{"compound": "BaCdPF", "space_group": "P4/nmm", "method": "HSE06 hybrid DFT", "calculated E_g^dir [eV]": 1.86, "mass density [g cm⁻³]": 5.52, "energy relative to competing phases [meV/atom]": 7}
{"compound": "Ge4TeSe3", "space_group": "Pmn21", "method": "HSE06 hybrid DFT", "calculated E_g^dir [eV]": 0.94, "calculated band gap with SOC [eV]": 0.82}
{"compound": "cubic AlAs", "method": "DFT (PBEsol)", "highest longitudinal piezoelectric stress constant [C/m²]": 0.06, "largest d_33 over all crystal orientations [pC/N]": 0.6, "maximum piezoelectric voltage constant g_33 [mV m/N]": 5.96, "maximum shear piezoelectric coefficient [pC/N]": 1.1, "hydrostatic charge constant (d_h) [pC/N]": 0.0, "maximum thickness-mode coupling k_t² for longitudinal bulk acoustic waves [%]": 0.0}
{"compound": "WRh", "space_group": "Pmma", "system": "(100) surface", "method": "DFT (PBEsol)", "surface energy [J m-2]": 2.84}
{"compound": "In5Bi2Te(310) slab", "space_group": "I4/mcm", "method": "r²SCAN+rVV10", "work function φ [eV]": 4.35}
{"compound": "Nb5Sb4(120) slab", "space_group": "I4/m", "method": "r2SCAN meta-GGA", "work function φ [eV]": 4.64}
{"compound": "ZnBeTe2", "space_group": "P-4m2", "method": "r²SCAN's bands fitted to HSE06's (with spin-orbit coupling)", "band-gap energy of the bands employed, from HSE06 with spin-orbit coupling (SOC) [eV]": 2.15}
{"compound": "YInSe3", "space_group": "R3m", "method": "r²SCAN+rVV10", "V/N [Å³ per atom]": 28.6}
{"compound": "ordered Mg0.5Zn0.5S", "space_group": "Pna2_1", "system": "temperature: 900, bands: hse06, carriers: electrons, doping: 19", "method": "r²SCAN's bands fitted to HSE06's (with spin-orbit coupling)", "band-gap energy of the bands employed, from HSE06 with spin-orbit coupling (SOC) [eV]": 4.00}
{"compound": "fcc Pr", "space_group": "Fm-3m", "method": "r²SCAN+rVV10", "V/N [Å³ per atom]": 35.8, "experimental value": "volume 34.37 Å³/atom (diffraction)"}
{"compound": "Sm2AlS", "space_group": "Cmcm", "method": "r2SCAN meta-GGA", "formation energy from the elements [eV/atom]": -1.39}
{"compound": "Hg3BeS4", "space_group": "I-42m", "method": "HSE06 hybrid DFT", "calculated E_g^dir [eV]": 1.39, "calculated band gap with SOC [eV]": 1.38, "mass density [g cm⁻³]": 6.87, "energy relative to competing phases [meV/atom]": 33}